Calculated properties

When strontium iron arsenide (SrFe₂As₂) (space group I4/mmm) is calculated with BLYP, the volume is 20.4 Å³ per atom. In the lab, SrFe2As2 (I4/mmm) shows a volume of 19.04 Å³/atom (diffraction).

When EuBiW2O9 (space group Pnma) is calculated with HSEsol, the volume is 13.7 Å³ per atom. Experimentally, it has a volume of 13.99 Å³/atom (293 K, diffraction).

We ran PBEsol on zirconium trisulphide (ZrS₃) (space group P2₁/m) and found that its volume is 20.6 Å³ per atom.

We ran HSE06 on niobium tin carbide MAX phase (space group P6₃/mmc) and found that its volume is 15.6 Å³ per atom.